Calculated properties

monoclinic Sr2Pd2Ga3 (C2/m) was studied in r2SCAN meta-GGA, where its volume equals 22.1 A^3/atom. monoclinic ReO2 (P21/c) was studied in r2SCAN meta-GGA, where its volume equals 10.8 A^3/atom. As measured, ReO2 (Pbcn) has a volume of 10.41 Å³/atom (diffraction). Within r2SCAN meta-GGA, orthorhombic YSc3 (Pmm2) is found to have a volume of 27.1 A^3/atom. rhombohedral NaSr3PdO6 (R-3c) was studied in r2SCAN meta-GGA, where its volume equals 13.9 A^3/atom. cubic TlCu6O8Br (Fm-3m) was studied in r2SCAN meta-GGA, where its volume equals 12.1 A^3/atom. triclinic C18H15F3O2S2 (P-1) was studied in r2SCAN+rVV10, where its volume equals 10.1 A^3/atom. tetragonal LaMgSi (I4/mmm) was studied in r2SCAN meta-GGA, where its volume equals 24.9 A^3/atom. tetragonal germanium monosulfide (GeS) (P4/m) was studied in r2SCAN+rVV10, where its volume equals 25.1 A^3/atom. In the lab, GeS (Pnma) shows a volume of 20.48 Å³/atom (diffraction). Within r2SCAN meta-GGA, orthorhombic BaPtGe2 (Cmcm) is found to have a volume of 23.4 A^3/atom. trigonal AcRh2O6 (P-31m) was studied in r2SCAN meta-GGA, where its volume equals 13.9 A^3/atom. Within r2SCAN+rVV10, tetragonal K2CdZr(C2O4)4·8H2O (I-4) is found to have a volume of 10.5 A^3/atom. hexagonal Li3Zn2Sn4 (P6_3/mmc) was studied in r2SCAN meta-GGA, where its volume equals 21.6 A^3/atom. Experimentally, it has a volume of 21.82 Å³/atom (293 K, diffraction). Within r2SCAN meta-GGA, tetragonal ordered ZnGe0.5Si0.5As2 (I-4) is found to have a volume of 22.0 A^3/atom. Within r2SCAN meta-GGA, CuGa2Se4 (I-42m) is found to have a volume of 23.4 A^3/atom. orthorhombic Ba2PtSn3 (Fmmm) was studied in r2SCAN meta-GGA, where its volume equals 33.1 A^3/atom. Within r2SCAN meta-GGA, La3Ir2PtZn3 (P-62m) is found to have a volume of 21.1 A^3/atom.